[GW (G₀W₀@PBE)] trigonal ordered GaP0.5As0.5 (space group #156), on the lattice of Al2PAs: calculated band gap = 1.49 eV [observed: unstrained GaP0.5As0.5 (alloy, F-43m): band gap 2.0 eV (300 K)]
[r²SCAN] cubic CsHgBr3 (space group #221), -3% uniaxial strain along [111], other dimensions held: calculated band gap = 0.00 eV [observed: unstrained CsHgBr3 (trigonal noncentrosymmetric, P32): band gap 3.0 eV (powder, UV-vis diffuse reflectance)]
[HSE06] orthorhombic BaPbZr2O6 (space group #25): calculated band gap = 4.89 eV
[r²SCAN] GaSn2 (space group Fm-3m): calculated band gap = 0.00 eV
[mBJ] Zn7S3Se2Te2 (space group Imm2): calculated band gap = 2.22 eV
[HSE06+D3(BJ)] rhombohedral Ge4SnSiN8 (space group #160), +0.5% biaxial strain in the (0001) plane: calculated band gap = 2.78 eV
[GGA-PBEsol] tetragonal MnSn2 (space group #140), -2.25% biaxial strain in the (100) plane, other dimensions held: calculated band gap = 0.00 eV
[HSE06] monoclinic Pb4SSeTe2 (space group #12): calculated band gap = 0.80 eV
[HSE06@PBE] HfPtSe2Te2, two-dimensional (2D) nanosheet: calculated band gap = 0.51 eV
[AM05] Sr2GaTaO6 (space group I4/m): calculated band gap = 4.12 eV
[PBE+D3(BJ)] trigonal Al3B3N4As2 (space group #156): calculated band gap = 0.00 eV
[GGA-PBE] NbSe2, sheet, +3% uniaxial strain along a shortest lattice vector, other dimensions held: calculated band gap = 0.00 eV
[optB88-vdW] ScIn2P2As (space group P-6m2), at 4.5 GPa: calculated band gap = 0.00 eV
[HSE06@PBE] SiGe3O8 (space group Immm), -2% biaxial strain in the (001) plane: calculated band gap = 4.31 eV
[r²SCAN] trigonal HfMoN (space group #156): calculated band gap = 0.00 eV
[GGA-PBEsol] GeSiO4 (space group P-3m1): calculated band gap = 3.57 eV
[PBEsol+D3(BJ)] monoclinic Cu2In3 (space group #12), at 5 GPa: calculated band gap = 0.00 eV
[HSE06@PBE] monoclinic GeCSe4 (space group #9), +3.38% shear strain between [100] and [010]: calculated band gap = 1.99 eV
[PBE+D3(BJ)] AlOI (space group Pmmn): calculated band gap = 2.16 eV
[GGA-PBEsol] orthorhombic AgGaS2 (space group #40): calculated band gap = 0.00 eV [observed: AgGaS2 (chalcopyrite, I-42d): band gap 2.7 eV (298 K)]
[LDA] NbWO4 (space group I-4m2), +2.25% uniaxial strain along [100], other dimensions held: calculated band gap = 0.00 eV
[HSE06] vacancy-ordered double perovskite Rb2SnCl6 (space group #225), +3% uniaxial strain along [110]: calculated band gap = 3.83 eV [observed: unstrained Rb2SnCl6 (Fm-3m): optical gap 4.42 eV (powder, diffuse reflectance)]
[HSE06@PBE] cubic RbCl (space group #221), +1.2% uniaxial strain along [110]: calculated band gap = 6.40 eV [observed: unstrained RbCl (Fm-3m): band gap 8.3 eV]
[PW91] tetragonal Ru2Co3Ni3 (space group #115): calculated band gap = 0.00 eV
[HSE06@PBE] trigonal SnHf3O8 (space group #156), -3% biaxial strain in the (10-10) plane: calculated band gap = 5.53 eV
[HSE06] orthorhombic ordered Zr0.25Ti0.75O2 (space group #47): calculated band gap = 3.25 eV
[HSEsol] WMo3Te8 (space group Imm2), at 6 GPa: calculated band gap = 0.84 eV
[GGA-PBE] rutile GeO2 (space group P42/mnm), +2% biaxial strain in the (001) plane, other dimensions held: calculated band gap = 1.02 eV [observed: unstrained GeO2 (rutile, P42/mnm): band gap 4.68 eV (10 K, optical absorption)]
[GGA-PBEsol] tetragonal PbTiO3 (space group #99), +1.6% uniaxial strain along [110]: calculated band gap = 1.63 eV
[LDA] BaSrTi2O6 (space group P4/mmm), +2.4% biaxial strain in the (100) plane: calculated band gap = 1.58 eV [observed: Ba0.5Sr0.5TiO3 (alloy, Pm-3m): optical gap 3.2 eV (film, spin-coated at 8000 rpm on Si, annealed at 850 C, Tauc plot from reflectance)]
[LAK] orthorhombic Ga3AsSb2 (space group #44), +5.4% shear strain between [010] and [001]: calculated band gap = 0.51 eV
[HSE06] AlS (space group P63mc): calculated band gap = 2.16 eV